First-principles data

Within r²SCAN, tetragonal Ho₃Au₂ (No. 127) is found to have a mean atomic volume of 24.5 A^3/atom.

Within r2SCAN+U, NaV2O5 (Pmmn) is found to have a largest atomic magnetic moment of 0.39 μB, a saturation magnetization of 0.00 T and an energy by which FM order is favored over the best competing order of -8 meV per magnetic atom.

Within HSE06, orthorhombic BaSrThO₄ (No. 26) is found to have a calculated smallest valence-to-conduction band separation at the same k-point of 4.82 eV.

rhombohedral KNaTi₂O₄ (No. 166) (u: 5.1, double counting: following, kelvin: 600) was studied in PBEsol+DMFT at 600 K with U = 5.1 eV, paramagnetic, where its energy gap from paramagnetic DMFT equals 0.0 eV, its m*/m_band (DMFT) equals 2.0, its Sommerfeld coefficient γ per formula unit from DMFT equals 26.2 mJ/(mol K²), its largest persistent on-site moment along one axis in the paramagnetic DMFT solution equals 0.5 μB and its maximum DMFT instantaneous local moment √⟨m_z²⟩ equals 1.34 μB.

Within r2SCAN+rVV10, hexagonal CsTiI₃ (No. 194) is found to have a mean atomic volume of 38.9 A^3/atom.

Within PBE, orthorhombic La₃N₂Br₃ (No. 63) is found to have a ρ of 5.37 g/cm³, an energy relative to competing phases of -46 meV/atom and a cohesive energy of 5.26 eV atom⁻¹.

AuI (P42/ncm) was studied in r2SCAN+D4, where its mean atomic volume equals 32.8 A^3/atom. As measured, it has a volume of 32.48 Å³/atom (diffraction).

orthorhombic Rb₃AuSn₄ (No. 59) was studied in r²SCAN, where its total magnetic moment per atom equals 0.00 μ_B/atom.

Within r2SCAN+U, monoclinic MgFe₃B₈O₁₆ (No. 5) (remark: the magnetic order is undecided) is found to have a largest atomic magnetic moment of 3.47 μB, a saturation magnetization of 0.21 T and an energy by which FM order is favored over the best competing order of -4 meV per magnetic atom.

orthorhombic Pd₂Sn (No. 62) was studied in r²SCAN, where its incompressibility equals 143 GPa.

CsAg2H3 (P-62m) was studied in r²SCAN, where its mean atomic volume equals 21.0 A^3/atom.

Within optB86b-vdW, trigonal Na₂AgBr₃ (No. 164) is found to have a mean atomic volume of 25.4 A^3/atom.

monoclinic YC₇I₂ (No. 12) was studied in r2SCAN+rVV10, where its calculated band gap equals 0.00 eV.

Li3FeO4 (Cmmm) was studied in r2SCAN+U, where its ρ equals 3.61 g/cm³, its energy relative to competing phases equals 79 meV/atom and its DOS at the Fermi level equals 0.14 per eV per atom.

matlockite-type strontium fluoroiodide was studied in HSE06, where its calculated band gap equals 5.49 eV.

hexagonal Cu₂UCl₆ (No. 189) was studied in r2SCAN+rVV10, where its incompressibility equals 54 GPa.

Within r²SCAN, orthorhombic RaCuO₂ (No. 63) is found to have a formation energy from the elements of -1.75 eV atom⁻¹.

triclinic (CNCl)₄(C₂Cl₆) (No. 2) was studied in r2SCAN+rVV10, where its total magnetic moment per atom equals 0.00 μ_B/atom.

orthorhombic Ac₄BiO₄Br (No. 65) was studied in r2SCANh, where its mean atomic volume equals 24.8 A^3/atom.

tetragonal TlAg₂SiTe₄ (No. 121) was studied in r²SCAN, where its mean atomic volume equals 30.8 A^3/atom.

monoclinic Sr₂ZrReO₆ (No. 12) was studied in r²SCAN, where its total magnetic moment per atom equals 0.00 μ_B/atom.

triclinic LiCaC₂N (No. 1) was studied in PBEsol, where its total magnetic moment per atom equals 0.00 μ_B/atom.

Within r²SCAN, orthorhombic Sc₂MgGaSi (No. 26) is found to have a shear modulus μ of 61 GPa and a modulus of elasticity in tension of 147 GPa.

cubic Ce₃PbB (No. 221) was studied in PBE, where its ρ equals 7.90 g/cm³, its energy relative to competing phases equals 132 meV/atom, its cohesive energy equals 4.70 eV atom⁻¹ and its DOS at the Fermi level equals 2.54 per eV per atom.

RbNi4O8 (P21/m) was studied in r2SCAN+rVV10, where its ρ equals 5.02 g/cm³ and its cohesive energy equals 4.44 eV atom⁻¹.

Within r²SCAN, La2Fe2Si2N (C2/m) is found to have a mean atomic volume of 18.2 A^3/atom.

Within r²SCAN, monoclinic Ni₃I₂O₁₂ (No. 3) is found to have a calculated band gap of 1.39 eV.

Within r²SCAN, rhombohedral Li₂Zn(CO₃)₂ (No. 148) is found to have a mean atomic volume of 9.1 A^3/atom.

Within HSEsol, Cs2NaSb7 (P1) is found to have a formation energy from the elements of -0.25 eV atom⁻¹.

Ga3Al2As5 (C2) was studied in r²SCAN, where its mean atomic volume equals 22.8 A^3/atom.

Within r²SCAN, cubic Li₄Rh₈Sn₃ (No. 221) is found to have a calculated band gap of 0.00 eV.

simple hexagonal tin was studied in r2SCAN+rVV10, where its ρ equals 7.29 g/cm³, its cohesive energy equals 3.39 eV atom⁻¹ and its DOS at the Fermi level equals 0.464 per eV per atom. Experimentally, Sn (I41/amd) has a cohesive energy of 302.1 kJ/mol (atomization enthalpy at 298 K). Experimentally, Sn (body-centred tetragonal, I41/amd) has a density of 7.28 g/cm³.